Calculated properties

monoclinic ordered Ba₀.₂Sr₀.₈O(010) (space group C2/m, no. 12), d_slab = 5.5 Å
functional: DFT (r2SCAN)
conduction band minimum below the vacuum level: 1.34 eV

orthorhombic BiISe(010) (space group Pnma, no. 62), d_slab = 8.5 Å
functional: r2SCAN+D3(BJ)
conduction band minimum below the vacuum level: 3.92 eV
measured: BiISe (Pnma): electron affinity 4.1 eV (film, UPS ionisation energy minus the measured optical gap)

orthorhombic As₂BaCaCd(100) (space group Cmc2₁, no. 36), d_slab = 4.4 Å
functional: HISS
conduction band minimum below the vacuum level: 1.67 eV

orthorhombic Ba₂BiKO₅(010) (space group Immm, no. 71), d_slab = 12.9 Å
functional: r2SCAN+rVV10
conduction band minimum below the vacuum level: 3.62 eV

monoclinic I₄LiSc (space group C2/m, no. 12), 2D slab, 1-layer slab
functional: HSE06+D3
conduction band minimum below the vacuum level: 4.12 eV

rhombohedral HgO₃Pb(112̄0) (space group R3̄, no. 148), d_slab = 11.6 Å
functional: MS1
conduction band minimum below the vacuum level: 6.38 eV

orthorhombic ordered Sr₀.₅Ca₁.₅Ge(010) (space group Pmc2₁, no. 26), d_slab = 9.0 Å
functional: hybrid DFT (HSE06)
conduction band minimum below the vacuum level: 2.12 eV

monoclinic HfPt₂S₃Se₃ (space group Cm, no. 8), 2D slab, 1-layer slab
functional: vdW-DF-C09
remark: doubtful
conduction band minimum below the vacuum level: 4.98 eV

monoclinic CGe₄Sn(010) (space group Cm, no. 8), d_slab = 7.6 Å
functional: EV93
conduction band minimum below the vacuum level: 3.85 eV

ThCr2Si2-type As₂BaRu₂(101) (space group I4/mmm, no. 139), d_slab = 3.9 Å
functional: rev-vdW-DF2
conduction band minimum below the vacuum level: 4.30 eV

trigonal CaSn₂Te₃(101̄0) (space group P3̄m1, no. 164), d_slab = 7.7 Å
functional: WC
conduction band minimum below the vacuum level: 4.31 eV

BiSiTe₃, substitutional Sn on the Bi site in a sheet, x_Sn = 16.7%
functional: hybrid DFT (HSE06)
conduction band minimum below the vacuum level: 5.12 eV

rhombohedral Li₂Na₂P₂Sr(112̄0) (space group R3̄m, no. 166), d_slab = 11.1 Å
functional: r2SCAN+D3(BJ)-ATM
conduction band minimum below the vacuum level: 2.28 eV

rhombohedral Lu₂Te₃(112̄0) (space group R3̄, no. 148), d_slab = 3.7 Å
functional: hybrid DFT (HSE06)
conduction band minimum below the vacuum level: 3.62 eV

trigonal BSe (space group P3̄m1, no. 164), 2D slab, 3 ML
functional: HSEsol
conduction band minimum below the vacuum level: 2.64 eV

trigonal HfLaO₆Sb(112̄0) (space group P312, no. 149), d_slab = 10.8 Å
functional: hybrid DFT (HSE06)
conduction band minimum below the vacuum level: 3.37 eV

rhombohedral Ba₄BrHN₂(112̄0) (space group R3̄m, no. 166), d_slab = 6.0 Å
functional: DFT (r2SCAN)
conduction band minimum below the vacuum level: 1.26 eV

triclinic Cl₃K(001) (space group P1̄, no. 2), d_slab = 22.8 Å
functional: HSEsol
conduction band minimum below the vacuum level: 4.18 eV

delafossite AlCuO₂(112̄0) (space group R3̄m, no. 166), d_slab = 5.7 Å
functional: r2SCAN+D3(BJ)
conduction band minimum below the vacuum level: 2.81 eV

tetragonal AgAlCd₂S₄(100) (space group I4̄2m, no. 121), d_slab = 14.3 Å
functional: DFT (LDA)
conduction band minimum below the vacuum level: 5.34 eV

monoclinic GeSi₂Sn₃(010) (space group Cm, no. 8), 6.4 Å slab, dangling bonds saturated with H
functional: DFT-PBEsol
conduction band minimum below the vacuum level: 3.42 eV

hexagonal OSr(101̄1) (space group P6₃/mmc, no. 194), d_slab = 9.0 Å
functional: r2SCAN+SOC
conduction band minimum below the vacuum level: 2.44 eV
measured: OSr (Fm-3m): electron affinity 1 eV

In4GaP4Sb (space group Imm2), (010) surface, 6.3 Å film
functional: HISS+SOC
conduction band minimum below the vacuum level: 4.68 eV

C₃NH₅Br, 2D slab
functional: DFT-PBEsol
conduction band minimum below the vacuum level: 2.92 eV